Simulation summary

At the hybrid DFT (HSE06) level, CoF3 [C2/c] shows a computed minimum direct band gap of 4.13 eV and a calculated density of 3.71 g/cc. In the lab, CoF3 (hexagonal, R-3c) shows a density of 3.88 g/cm³. According to hybrid DFT (HSE06), Ca3UN4 [I4/mmm] has a computed minimum direct band gap of 2.61 eV. At the HSEsol level, TlBaI$_{3}$ [R3c] shows a computed minimum direct band gap of 4.12 eV, a calculated density of 4.82 g/cc and an E$_{hull}$ (compound itself excluded from the hull) of 49 meV per atom. At the HSEsol level, PbBr2 [Fm-3m] shows a computed minimum direct band gap of 3.82 eV and a calculated density of 6.34 g/cc. Measurements on PbBr2 (Pnma) find a band gap of 4.1 eV (8 K, two-photon excitation spectroscopy). Measurements on PbBr2 (orthorhombic, Pnma) find a density of 6.69 g/cm³ (298 K). At the HSEsol level, RbZnP [P6$_{3}$/mmc] shows a computed minimum direct band gap of 1.43 eV, a calculated density of 3.94 g/cc and an E$_{hull}$ (compound itself excluded from the hull) of -75 meV per atom. According to hybrid DFT (HSE06), K$_{2}$BeSnTe$_{4}$ [I-42m] has a computed minimum direct band gap of 1.72 eV. At the hybrid DFT (HSE06) level, hexagonal CsAlF$_{4}$ [P-62m] shows a computed minimum direct band gap of 9.22 eV, a calculated density of 3.97 g/cc and an E$_{hull}$ (compound itself excluded from the hull) of -10 meV per atom. At the PBE0 level, Na2PdH4 [I4/mmm] shows a computed minimum direct band gap of 4.19 eV and a calculated density of 2.81 g/cc. According to hybrid DFT (HSE06), Bi2O2S [Pnma] has a computed minimum direct band gap of 1.95 eV. According to hybrid DFT (HSE06), NH$_{4}$Br$_{3}$ [Cm] has a computed minimum direct band gap of 2.82 eV. According to PBE0, KAtF$_{4}$ [I4/mcm] has a computed minimum direct band gap of 4.89 eV, a calculated density of 4.41 g/cc and an E$_{hull}$ (compound itself excluded from the hull) of 36 meV per atom. At the r²SCAN+U level, KVBr3 [P63/mmc] shows a computed minimum direct band gap of 3.16 eV.